Calculations on MgGa2SeSTe2 in P1 with DFT-PBEsol yield a ΔEf of -0.62 eV per atom. With DD-r2SCANH, we obtain for a Mg_Zn center in ZnSiO3 in Pnc2 (1 in 8) a calculated largest eigenvalue gap in the neighborhood of the Fermi level of 6.312 eV and a calculated E_gap (HOMO-LUMO) of 6.312 eV. With r2SCAN+D3(BJ)-ATM, we obtain for Ag substituting for Sn in cubic BaSnO3 in Pm-3m (1 in 7) a total spin moment per cell of 1 Bohr magnetons and a maximum atom-resolved spin moment of 0.387 Bohr magnetons. With vdW-DF-C09, we obtain for Sc4Au2AgGa in R-3m a DOS within ~0.2 eV of EF of 0.801 states/eV per atom. With HSEsol, we obtain for an Ag_Mo center (site 1 of 2) in δ-MoN in P6_3mc (1 in 16) a DOS within ~0.4 eV of EF of 0.257 states/eV per atom. With HSEsol, we obtain for a Cu_Pd center (site 2 of 3) in Y2Pd4GaSn3 in C222 (1 in 12) a DOS within ~0.4 eV of EF of 0.381 states/eV per atom. Calculations on Ca3Ag2F8 in P2/m with hybrid DFT (HSE06) yield an atomic volume of 18.7 Å³ per atom. Calculations on the (100) surface of RbMgAgTe2 in I-4m2 (6.7 Å film) with SOGGA yield an ionization potential (IP) of 3.54 eV. Calculations on a Mo_Nb^{0} center (site 1 of 4) in Nb7Mo in P4/mmm (32-atom cell) with DFT (r2SCAN) yield an average outward breathing displacement of the defect's nearest neighbours of -0.036 Å and a displacement d_max of the most displaced host atom of 0.036 Å. Calculations on InTe in Fm-3m with DFT (r2SCAN) yield a lattice parameter along the a axis of 6.238 Å. In the lab, it shows a = 6.177 Å (298 K). With DFT-PBEsol, we obtain for the Tl2MnCl2Br4(101) surface in I4/mmm (11.4 Å film) a maximum atom-resolved spin moment of 2.789 Bohr magnetons. Calculations on Rh2PdZn3 in P4/mmm with DFT-PBEsol yield a calculated bandgap energy of 0.00 eV. With DFT (r2SCAN), we obtain for a neutral Pd-on-Pt antisite (next to 4 Pd and 8 Pt) in Pt6PdNi in P4/mmm (32-atom cell) an average outward breathing displacement of the defect's nearest neighbours of -0.003 Å. Calculations on the Rh2ZnIn2(100) surface in P4/mbm (6.5 Å film) with DFT (r2SCAN) yield a workfunction of 4.27 eV. With DFT (r2SCAN), we obtain for Si6CGe5 in C2 a lattice parameter along the a axis of 11.89 Å, a length of lattice vector b of 5.334 Å and a lattice parameter c of 7.560 Å. With HISS, we obtain for an Al_Ni^{0} center in NbMoNi2Al4 in P-4m2 (32-atom cell) a DOS within ~0.4 eV of EF of 0.513 states/eV per atom. With r2SCAN+SOC, we obtain for the ZrNi5B2(100) surface in Immm (8.4 Å film) (remark: doubtful: it includes the strain energy of another functional's geometry) a specific surface energy of 2.64 J/m2. Calculations on a Ti_Hf center (14-fold site) in Hf3P in I-4 (8.33% Ti) with DFT (r2SCAN) yield a DOS within ~0.4 eV of EF of 0.635 states/eV per atom. Calculations on MnRe5Cd2Ge4 in Cmmm with MACE-MPA-0 (machine-learned potential) (remark: not the ground state) yield a ΔEf of 0.36 eV per atom. Calculations on PtPd4InGe in P4/mmm with DFT (r2SCAN) yield an atomic volume of 16.2 Å³ per atom. Calculations on a V_O^{0} center (site 2 of 4) in Ba2In2O5 in Pmm2 (36-atom cell, from the pure elements) with DFT (r2SCAN) yield a formation enthalpy of 3.69 eV. Calculations on CuAsSe2 in Pnma with HSE06+D3(BJ) yield a calculated largest eigenvalue gap in the neighborhood of the Fermi level of 0.880 eV and a calculated E_gap (HOMO-LUMO) of 0.880 eV. With DFT-PBEsol, we obtain for a V_In^{0} center (site 1 of 2) in In2Ga2Al3N7 in R3m (42-atom cell) a total spin moment per cell of 3 Bohr magnetons and a maximum atom-resolved spin moment of 0.564 Bohr magnetons. Calculations on the (11-20) surface of RaGaAs in P3m1 (8.7 Å film) with SG4 yield a calculated minimum vertical band gap of 0.595 eV.